Crystal & Symmetry & Case & Functional & Volume [Å³ per atom] & measured \\
\hline
rock-salt yttrium monoselenide & Fm$\bar{3}$m & - & DFT-PBEsol & 23 & volume 23.19 Å³/atom (diffraction) \\
ZnPd$_2$Sb & Fm$\bar{3}$m & - & DFT (r2SCAN) & 16 & - \\
NaBBr4 & I-42m & - & r2SCAN+rVV10 & 27 & - \\
PtCaH6 & F-43m & - & DFT (r2SCAN) & 11 & - \\
K3WO3F3 & R3 & - & r2SCAN+rVV10 & 17 & - \\
sodium zinc antimonide (NaZnSb) & Pnma & - & HSE06+D3 & 22 & NaZnSb (P4/nmm): volume 24.61 Å³/atom (diffraction) \\
LiPH2 & Imm2 & - & r2SCAN+rVV10 & 14 & - \\
Ga$_2$Cu$_5$Nb$_6$ & P2$_1$2$_1$2$_1$ & - & DFT (r2SCAN) & 15 & - \\
Ti2CSb2 & R-3m & - & r2SCAN+rVV10 & 19 & - \\
MgRb$_4$P$_2$ & R$\bar{3}$m & - & r2SCAN+rVV10 & 40 & - \\
GaNb$_6$Te & Pm$\bar{3}$ & - & DFT-PBEsol & 17 & - \\
Mg3Co2O6 & C2/m & no spin & DFT (r2SCAN) & 10 & - \\
W$_2$BaP$_2$ & I4/mmm & - & DFT (r2SCAN) & 21 & - \\
PbSrSeS & R3m & - & r2SCAN+rVV10 & 28 & - \\
Sr$_2$P$_2$F$_{13}$Cl & C2 & - & DFT (r2SCAN) & 15 & - \\
NaYO$_4$ & Fddd & - & hybrid DFT (HSE06) & 12 & - \\